## LiFeO2 [Pna21]
r²SCAN+U results
Li phonon band center: 406 cm^-1
Fe phonon band center: 269 cm^-1
O phonon band center: 435 cm^-1

## MgZn₇O₈ [Cm, no. 8]
DFT-r2SCAN results
dE_g/dT due to thermal expansion at 300 K: -0.02 meV/K
lattice expansion contribution to the zero-point renormalization of the band gap: -14 meV
thermal expansion contribution to the band gap renormalization at 300 K (including zero-point expansion): -16 meV

## Ag₃PSe₄ [Pmn2₁, no. 31]
DFT-r2SCAN results
high-frequency dielectric constant: 8.22
ionic contribution to the dielectric constant: 3.09
n: 2.87
birefringence δ: 0.053
reflectance in the transparent region below the gap: 0.233
optical polarizability: 32.9 Å³ per formula unit

## LaPS [Pnma]
DFT-r2SCAN results
rms atomic displacement of lanthanum per Cartesian direction at 0 K: 0.035 Å
rms atomic displacement of phosphorus per Cartesian direction at 0 K: 0.051 Å
rms atomic displacement of sulfur per Cartesian direction at 0 K: 0.051 Å

## AgZnCrF₆ [P3̄1c, no. 163], at 300 K
r²SCAN+U results
heat-carrier mean free path (median): 6.2 nm
median group velocity v_g of the heat carriers: 1.8 km s⁻¹
median phonon scattering time for heat-carrying modes: 3.5 ps

## δ-Pd2Al3 [P-3m1]
DFT-r2SCAN results
average on-site force constant of Pd: 148 N/m
average on-site force constant of Al: 114 N/m

## Ba₅In₄Bi₅ [P4nc, no. 104], In(3d) photoemission peak, reference: indium, in space group 139
DFT-r2SCAN results
core-level binding energy referenced to the Fermi level: 443.66 eV
shift in binding energy: -0.24 eV
initial-state contribution to the core-level shift: -0.28 eV
BE shift due to core-hole screening: 0.04 eV

## AgCd₂AlO₄ [I4̄2m, no. 121]
DFT-r2SCAN results
E above hull: 93 meV atom⁻¹
atomization energy per atom: 4.12 eV/atom
ρ_calc: 6.14 g/cc

## Y2SiO5 [Pnma]
DFT-HSE06 results
high-frequency dielectric constant: 3.39
n: 1.84
birefringence δ: 0.030
reflectance in the transparent region below the gap: 0.088
optical polarizability: 10.5 Å³ per formula unit
measured: Y2SiO5 (C2/c): electronic permittivity = 3.16 (greatest principal value, infrared generalized ellipsometry), refractive index = 1.785 (single crystal, at 633 nm, printed as n_xy)

## La3BiO6 [R-3], holes
r²SCAN + SOC results
Seebeck coefficient α for a doping density of 1e+18/cm³ at 300 K: 693 μV/K
Seebeck coefficient α for a doping density of 1e+19/cm³ at 300 K: 495 μV/K
Seebeck coefficient α for a doping density of 1e+20/cm³ at 300 K: 296 μV/K
Seebeck coefficient α for a doping density of 1e+21/cm³ at 300 K: 97 μV/K

## wurtz-stannite Cu₂HgSiS₄
DFT-r2SCAN results
refractive index for polarisation parallel to the a-axis: 2.853
refractive index n_b (E ∥ b): 2.750
n (E ∥ c): 2.913

## Zn4SeS3 [R3m], electrons
r²SCAN + SOC results
Seebeck coefficient α for a doping density of 1e+18/cm³ at 900 K: -422 μV/K
Seebeck coefficient α for a doping density of 1e+19/cm³ at 900 K: -231 μV/K
Seebeck coefficient α for a doping density of 1e+20/cm³ at 900 K: -84 μV/K